First-principles data

PBE predicts that sapphire (aluminum oxide) has a density of 3.851 g/cc, a mean nearest-neighbour distance of 1.876 Å, a lattice constant a of 4.815 Å, a length of lattice vector c of 13.14 Å and a mean bond length between the Al site and its 6 nearest neighbours of 1.935 Å. When it is measured, the density is 3.98 g/cm³ (corundum) and a = 4.758, c = 12.991 Å (α).
r2SCAN predicts that Hg4S2SeTe [Pmmm] has a density of 9.390 g/cc, a mean nearest-neighbour distance of 2.819 Å, a lattice constant a of 4.035 Å, a lattice parameter b of 5.809 Å, a length of lattice vector c of 8.095 Å and a mean bond length between the Hg site and its 6 nearest neighbours of 2.874 Å.
r2SCAN predicts that barium gold oxide (BaAu2O4) [I4_1/a] has a density of 9.174 g/cc, a mean nearest-neighbour distance of 2.117 Å, a lattice constant a of 6.471 Å, a length of lattice vector c of 10.29 Å and a mean bond length between the Ba site and its 8 nearest neighbours of 2.766 Å. In the lab, it shows a = 6.43, c = 10.251 Å (diffraction).
PBE gives ruthenium nickel silicide (RuNi3Si8) [C2/m] a density of 5.028 g/cc, a mean nearest-neighbour distance of 2.360 Å, a lattice constant a of 12.95 Å, a lattice parameter b of 3.857 Å, a length of lattice vector c of 6.741 Å and a lattice angle β of the conventional cell of 99.97 deg.
LDA gives potassium nitrate [Pmmn] (starting from the P21/c structure) a density of 2.751 g/cc, a mean nearest-neighbour distance of 1.544 Å, a lattice constant a of 4.926 Å, a lattice parameter b of 5.339 Å, a length of lattice vector c of 4.640 Å and a shortest interatomic distance involving K of 2.703 Å. Measurements on KNO3 (orthorhombic, Pnma) find a density of 2.109 g/cm³ (289 K).
PBE predicts that Zr5CN4 [I4/m] has a density of 7.071 g/cc, a mean nearest-neighbour distance of 2.296 Å, a lattice constant a of 7.302 Å, a length of lattice vector c of 4.618 Å and a mean bond length between the Zr site and its 6 nearest neighbours of 2.309 Å.
PBEsol predicts that indium lithium oxide (InLiO) [P-42m] has a density of 4.658 g/cc, a mean nearest-neighbour distance of 1.993 Å, a lattice constant a of 4.802 Å, a length of lattice vector c of 8.518 Å and a mean bond length between the Li site and its 2 nearest neighbours of 1.847 Å.
PBE predicts that cubic gallium antimonide ((110) plane strained biaxially by +1.5%) has a density of 5.183 g/cc, a mean nearest-neighbour distance of 2.702 Å, a minimum distance from Ga to its nearest neighbors of 2.702 Å, a maximum distance from Ga to its first-shell neighbors of 2.721 Å and a strain along the (110) plane normal of -0.755 %. Measurements on unstrained GaSb (F-43m) find a density of 5.6137 g/cm³ (single crystal, 298 K).
r2SCAN predicts that TaNbW2S8 [Pm] has a density of 6.679 g/cc, a mean nearest-neighbour distance of 2.392 Å, a lattice constant a of 5.570 Å, a lattice parameter b of 3.275 Å, a length of lattice vector c of 12.24 Å and a lattice angle β of the conventional cell of 90.06 deg.
PBEsol gives LiCuGa2S4 [Aem2] a density of 3.701 g/cc, a lattice constant a of 7.596 Å and a lattice parameter b of 7.521 Å.
PBEsol gives iron scandium oxide (FeScO3) [R32] (remark: not the ground state) a density of 4.555 g/cc, a mean nearest-neighbour distance of 2.007 Å, a lattice constant a of 5.183 Å, a length of lattice vector c of 13.99 Å and a mean bond length between the Sc site and its 6 nearest neighbours of 2.106 Å.
PBE+D3(BJ) gives CuBrI [P-4m2] a density of 5.322 g/cc, a mean nearest-neighbour distance of 2.458 Å, a lattice constant a of 3.805 Å, a length of lattice vector c of 11.65 Å and a mean bond length between the Cu site and its 4 nearest neighbours of 2.458 Å.
LDA gives ordered Sn0.5Ge0.5 [P6_3mc] a density of 5.759 g/cc, a mean nearest-neighbour distance of 2.613 Å, a lattice constant a of 4.263 Å, a length of lattice vector c of 7.012 Å and a shortest interatomic distance involving Sn of 2.613 Å.
PBE gives zirconium bismuth antimonide (Zr6BiSb) [P-6m2] a density of 8.059 g/cc, a mean nearest-neighbour distance of 3.131 Å, a lattice constant a of 6.320 Å, a length of lattice vector c of 5.230 Å and a mean bond length between the Zr site and its 12 nearest neighbours of 3.172 Å.
PBEsol gives In2GaSb3 [I-4m2] a density of 5.646 g/cc, a mean nearest-neighbour distance of 2.746 Å, a lattice constant a of 4.518 Å, a length of lattice vector c of 19.15 Å and a mean bond length between the Sb site and its 4 nearest neighbours of 2.767 Å.
PBEsol gives MnPtCo2Ni4 [Pmm2] a density of 11.18 g/cc, a mean nearest-neighbour distance of 2.478 Å, a lattice constant a of 3.530 Å, a lattice parameter b of 3.549 Å, a length of lattice vector c of 7.145 Å and a mean bond length between the Pt site and its 12 nearest neighbours of 2.535 Å.
PBEsol predicts that tin zinc telluride (SnZnTe2) [Cm] has a density of 6.638 g/cc, a mean nearest-neighbour distance of 2.800 Å, a lattice constant a of 7.648 Å, a lattice parameter b of 4.103 Å, a length of lattice vector c of 7.685 Å and a lattice angle β of the conventional cell of 114.3 deg.
PBEsol predicts that strontium magnesium iron oxide (Sr3MgFe2O6) [P4/mmm] has a density of 5.202 g/cc, a mean nearest-neighbour distance of 2.112 Å, a lattice constant a of 3.919 Å, a length of lattice vector c of 10.29 Å and a mean bond length between the Mg site and its 4 nearest neighbours of 1.960 Å.
PBE predicts that aluminum indium gallium oxide (AlInGa2O6) [Cm] has a density of 5.347 g/cc, a mean nearest-neighbour distance of 1.882 Å, a lattice constant a of 11.55 Å, a lattice parameter b of 3.166 Å, a length of lattice vector c of 6.767 Å and a lattice angle β of the conventional cell of 108.8 deg.
PBEsol gives Nb3Au [Pm-3n] a density of 11.44 g/cc, a mean nearest-neighbour distance of 2.661 Å, a lattice constant a of 5.169 Å and a mean bond length between the Au site and its 12 nearest neighbours of 2.889 Å. When Nb3Au (Pm-3n) is measured, a = 5.205 Å (A15).
PBE predicts that lanthanum ruthenium vanadium oxide (La2RuVO6) [P4/mmm] has a density of 7.107 g/cc, a mean nearest-neighbour distance of 2.106 Å, a lattice constant a of 3.998 Å, a length of lattice vector c of 7.684 Å and a mean bond length between the Ru site and its 6 nearest neighbours of 1.992 Å.
PBE gives CsNaClI [R3m] a density of 3.364 g/cc, a mean nearest-neighbour distance of 3.247 Å, a lattice constant a of 4.744 Å, a length of lattice vector c of 24.18 Å and a mean bond length between the Na site and its 6 nearest neighbours of 3.195 Å.
PBEsol gives β-tin(II) telluride a density of 6.612 g/cc, a mean nearest-neighbour distance of 3.139 Å, a lattice constant a of 6.278 Å and a mean bond length between the Te site and its 6 nearest neighbours of 3.139 Å. Experiment gives it a density of 6.45 g/cm³ (298 K) and a = 6.313 Å (fcc, 298 K).
PBEsol gives indium gallium aluminum phosphide (In2Ga3AlP6) [P3m1] a density of 4.120 g/cc, a mean nearest-neighbour distance of 2.383 Å, a lattice constant a of 3.951 Å, a length of lattice vector c of 19.42 Å and a mean bond length between the P site and its 4 nearest neighbours of 2.424 Å.
PBEsol gives Hg6S3Se2Te [Cm] a density of 7.823 g/cc, a mean nearest-neighbour distance of 2.589 Å, a lattice constant a of 15.87 Å, a lattice parameter b of 4.296 Å, a length of lattice vector c of 10.24 Å and a lattice angle β of the conventional cell of 105.4 deg.
PBE predicts that CaAl2ZrO6 [P4/mmm] has a density of 4.669 g/cc, a mean nearest-neighbour distance of 1.985 Å, a lattice constant a of 3.675 Å, a length of lattice vector c of 7.406 Å and a mean bond length between the Ca site and its 12 nearest neighbours of 2.708 Å.
PBEsol gives Cu3Te2Se [P-6m2] a density of 6.367 g/cc, a mean nearest-neighbour distance of 2.465 Å, a lattice constant a of 4.181 Å, a length of lattice vector c of 18.08 Å and a mean first-shell distance at the Te site of 2.511 Å.
PBEsol predicts that niobium phosphide [P6_3/mmc] (from an initial WZ structure) has a density of 5.452 g/cc, a mean nearest-neighbour distance of 2.429 Å, a lattice constant a of 4.207 Å, a length of lattice vector c of 4.924 Å and a shortest interatomic distance involving Nb of 2.429 Å. As measured, NbP (tetragonal, I41md) has a density of 6.5 g/cm³ (298 K).
LDA predicts that Nb [Im-3m] has a density of 9.035 g/cc, a mean nearest-neighbour distance of 2.810 Å, a lattice constant a of 3.244 Å and a mean bond length between the Nb site and its 8 nearest neighbours of 2.810 Å. Measurements on it find a density of 8.57 g/cm³ (cubic, 298 K) and a = 3.294 Å.
PBEsol gives rock salt titanium monocarbide [Fm-3m] a density of 5.021 g/cc, a mean nearest-neighbour distance of 2.147 Å, a lattice constant a of 4.295 Å and a mean bond length between the C site and its 6 nearest neighbours of 2.147 Å. When it is measured, the density is 4.93 g/cm³ (fcc) and a = 4.329 Å (fcc).
PBEsol gives intermetallic Ta4Ag [I4/mmm] a density of 15.77 g/cc, a mean nearest-neighbour distance of 2.827 Å, a lattice constant a of 3.323 Å, a length of lattice vector c of 15.86 Å and a mean bond length between the Ta site and its 14 nearest neighbours of 3.021 Å.
PBE gives lithium copper chloride (LiCuCl2) [P4/mmm] a density of 3.444 g/cc, a mean nearest-neighbour distance of 2.570 Å, a lattice constant a of 3.642 Å, a length of lattice vector c of 5.140 Å and a mean bond length between the Cl site and its 6 nearest neighbours of 2.573 Å.